Computed values

Ti₃Ag in P4/nmm, substitutional Cd on the Ag site, substituted fraction x = 1/8 / r²SCAN / lattice constant a: 2.906 Å / lattice constant c: 16.42 Å / mean distance from the doped site to its 12 nearest neighbours: 2.936 Å / change in volume per atom: 0.535 %
LaIn₃Bi₂ in C2/c / r²SCAN / lattice constant a: 6.838 Å / lattice constant b: 11.06 Å / lattice constant c: 9.357 Å / density: 8.467 g/cm³ / mean distance to the nearest neighbour: 3.196 Å / β of the conventional cell: 92.15 °
RbKSe₅ in Cm / r²SCAN / lattice constant a: 10.81 Å / lattice constant b: 8.454 Å / lattice constant c: 5.185 Å
V₄N₂PAs in P-6m2, substitutional Cl on the N site, substituted fraction x = 1/8 / r²SCAN / lattice constant a: 3.106 Å / lattice constant c: 11.27 Å / mean distance from the doped site to its 6 nearest neighbours: 2.485 Å / change in volume per atom: 4.428 %
ZnAl₂SeTe₃ in P1 / HSE06 / lattice constant a: 5.945 Å / lattice constant b: 5.959 Å / lattice constant c: 7.136 Å
Pt3Pd2Ga in C2/m / r²SCAN / lattice constant a: 4.861 Å / lattice constant b: 8.439 Å / lattice constant c: 8.913 Å / density: 16.03 g/cm³ / mean distance to the nearest neighbour: 2.676 Å / β of the conventional cell: 100.5 °
Ni₃InN in Pm-3m / r²SCAN / lattice constant a: 3.837 Å [experiment: a = 3.845 Å (powder diffraction)]
HfPd₂Te₆ in P-3m1, substitutional Mo on the Pd site, substituted fraction x = 1/8 / r2SCAN+D3(BJ) / lattice constant a: 3.997 Å / lattice constant c: 17.63 Å / mean distance from the doped site to its 6 nearest neighbours: 2.711 Å / change in volume per atom: 0.465 %
Sr₃PdCu in P2₁/m / r²SCAN / lattice constant a: 7.352 Å / lattice constant b: 4.198 Å / lattice constant c: 11.11 Å / density: 4.309 g/cm³ / mean distance to the nearest neighbour: 2.910 Å / β of the conventional cell: 103.4 °
Ir₃InAl₂ in P4/mmm, substitutional Ag on the In site, substituted fraction x = 1/4 / r²SCAN / lattice constant a: 2.993 Å / lattice constant c: 9.685 Å / mean distance from the doped site to its 14 nearest neighbours: 2.952 Å / change in volume per atom: -0.675 %
Ba2CdBi2 in Cmc21 / HSE06 / lattice constant a: 5.019 Å / lattice constant b: 18.70 Å / lattice constant c: 8.572 Å / density: 6.646 g/cm³ / mean distance to the nearest neighbour: 3.218 Å / shortest distance between two atoms: 2.996 Å
MgLaCu₂Ga₂ in C2/m / r²SCAN / lattice constant a: 7.398 Å / lattice constant b: 4.271 Å / lattice constant c: 7.152 Å
Pd₃Te₄ in C2/m / r2SCAN+D3(BJ) / lattice constant a: 6.989 Å / lattice constant b: 4.016 Å / lattice constant c: 11.77 Å / density: 8.512 g/cm³ / mean distance to the nearest neighbour: 2.652 Å / mean distance from Te to its 3 nearest neighbours: 2.659 Å
CaTiP2O8 in C2/m, Si substituting for P, 1 in 6 / HSE06 / lattice constant a: 8.142 Å / lattice constant b: 5.246 Å / lattice constant c: 6.958 Å / mean distance from the doped site to its 4 nearest neighbours: 1.627 Å / change in volume per atom: 0.420 %
BaTiO₃ in Amm2 / r²SCAN / lattice constant a: 3.975 Å / lattice constant b: 5.703 Å / lattice constant c: 5.727 Å [experiment: a = 3.99, b = 5.669, c = 5.682 Å (diffraction, on the paper's own axes)]
Zr2C, (001) film, about 9 Å thick / PBEsol / lattice constant a: 6.598 Å / mean distance to the nearest neighbour: 2.249 Å / height between the outermost atoms: 7.040 Å